DFT results

IrRhTa (space group P6_3/mmc, hexagonal) was studied in r2SCAN meta-GGA (remark: metallic, and in good metals electrons carry most of the heat), where its K/G equals 2.71, its compressional wave velocity equals 5.05 km s⁻¹, its shear sound velocity equals 2.51 km s⁻¹, its v_m equals 2.82 km s⁻¹, its θ_Debye equals 339 K and its amorphous limit of the lattice thermal conductivity equals 0.91 W/m-K.
Cu2F6KTl (space group I422, tetragonal) was studied in r2SCAN+U, where its size of the spin moment per copper atom with spin-orbit interaction included equals 0.78 μ_B.
AgInP2Se6 (space group P-31c, trigonal) was studied in r2SCAN+rVV10, where its compression modulus equals 29 GPa.
C32H16Cl2GeN8 (space group P-1, triclinic) was studied in r2SCAN+rVV10, where its energy above hull (E_hull) equals 218 meV atom⁻¹, its atomization energy per atom equals 5.58 eV atom⁻¹ and its density ρ equals 1.75 g cm⁻³.
Se4Ta3Te2 (space group P-6m2, hexagonal) was studied in HSE06 hybrid DFT, where its calculated E_g equals 0.00 eV.
Within r2SCAN+rVV10, CTe2Y3 (space group Immm, orthorhombic) is found to have an E_F-referenced center of mass of the occupied Te 5p partial DOS of -3.97 eV.
Within r2SCAN+rVV10, rubidium cadmium chloride (space group Pnma, orthorhombic) is found to have a mean Rb Bader volume of 26.1 Å^3, a mean Cd Bader volume of 16.1 Å^3 and a mean Cl Bader volume of 30.2 Å^3.
Within r2SCAN meta-GGA, BiCu2O6Ru (space group C2/c, monoclinic) is found to have a formation energy per atom of -0.91 eV atom⁻¹.
InSc2Se (space group R3m, rhombohedral) was studied in r2SCAN meta-GGA, where its volume magnetization μ_0M equals 0.016 T and its Fermi-level spin polarization equals -18 %.
Within r2SCAN+U, Cu2(PO4)(OH) (space group P21/c) is found to have a cell volume per atom of 11.0 Å³/atom. Experimentally, it has a volume of 10.99 Å³/atom (120 K, diffraction).
Within r2SCAN meta-GGA, Sr2MnRh4Sn3 (space group P-4m2) is found to have a ρλ product along the least favorable axis of 28.6 ×10⁻¹⁶ Ω m².
Ag3Ba2In4Zn (space group P-4m2, tetragonal) was studied in r2SCAN meta-GGA, where its In 5s orbital occupancy per atom equals 1.5, its E_F-referenced center of mass of the occupied In 5s partial DOS equals -5.33 eV, its In 5p orbital occupancy per atom equals 2.6 and its E_F-referenced center of mass of the occupied In 5p partial DOS equals -2.06 eV.
La12Mn5C15 (space group P-62m) was studied in r2SCAN meta-GGA, where its shear modulus of elasticity equals 50.6 GPa, its Young's modulus of elasticity equals 129 GPa, its ν equals 0.28, its density ρ equals 6.20 g cm⁻³, its B equals 96.5 GPa and its universal elastic anisotropy (A_U) equals 0.87.
Within r2SCAN meta-GGA, Ca2PdZn5 (space group Cmcm, orthorhombic) is found to have a Pd 4d orbital occupancy per atom of 9.7, an E_F-referenced center of mass of the occupied Pd 4d partial DOS of -2.84 eV, a Zn 3d orbital occupancy per atom of 10 and an E_F-referenced center of mass of the occupied Zn 3d partial DOS of -7.47 eV.
CrFO4P (space group P-1, triclinic) was studied in r2SCAN+U, where its Cr 3d orbital occupancy per atom equals 3.8, its barycentre of the filled part of the Cr 3d band referenced to the valence band edge E_v equals -3.36 eV, its P 3p orbital occupancy per atom equals 1.0, its barycentre of the filled part of the P 3p band referenced to the valence band edge E_v equals -5.48 eV, its O 2p orbital occupancy per atom equals 4.9 and its barycentre of the filled part of the O 2p band referenced to the valence band edge E_v equals -3.24 eV.
Within r2SCAN meta-GGA, AuEuIn4 (space group Cmcm, orthorhombic) is found to have a mean Eu Bader volume of 22.0 Å^3, a mean Au Bader volume of 26.2 Å^3 and a mean In Bader volume of 25.3 Å^3.